DFT results

α-quartz SiO2 in P3221, trigonal, +1% strain applied along the [1-100] axis by PBE -> average strain perpendicular to the loading direction -0.105 %
tetragonal PbTiO3 in P4mm, tetragonal by PBE -> V/N 14.1 Å3/atom; vs experiment: volume 12.66 Å³/atom (90 K, diffraction)
ScIn3O6 in Cm, monoclinic by TPSS -> formation energy per atom -2.04 eV/atom
GeSb2Se2Te2, two-dimensional (2D) nanosheet, biaxial strain ε∥ = +1.2% by rev-vdW-DF2 (remark: doubtful) -> electron affinity (EA) 5.68 eV
TiN, -2.4% strain applied along the [111] axis by PBE (remark: without LO-TO splitting) -> top zone-centre optical mode 524 cm^-1
NaCuB2Te4 in I422, tetragonal, at 4 GPa by PBEsol -> relative change in volume ΔV/V0 -7.569 %
Ag4OS in P-43m, cubic by MACE-MPA-0 (machine-learned potential) -> V/N 22.5 Å3/atom
Ni6BC2 in P-62m, hexagonal by RPBE -> calculated E_gap 0.00 eV
Ba2ZrHfO6 in P4/mmm, tetragonal by LDA -> calculated E_gap 3.32 eV
TaVN2 in P4/mmm, tetragonal, at 10 GPa by PBEsol -> lattice parameter along the a axis 2.987 Å, unit-cell parameter c 4.213 Å, crystallographic density Dx 11.48 g/cm3, mean distance to the closest neighbouring atom 2.106 Å, shortest Ta–neighbor distance in the first coordination shell 2.106 Å, first-shell Ta bond distance (max.) 2.112 Å
InGaSe2, two-dimensional (2D) nanosheet, biaxial strain ε∥ = +1.5% by optB86b-vdW (remark: doubtful) -> electron affinity (EA) 4.67 eV
TiSiO4 in P-3m1, trigonal by rigid-ion Morse (force field) -> V/N 20.0 Å3/atom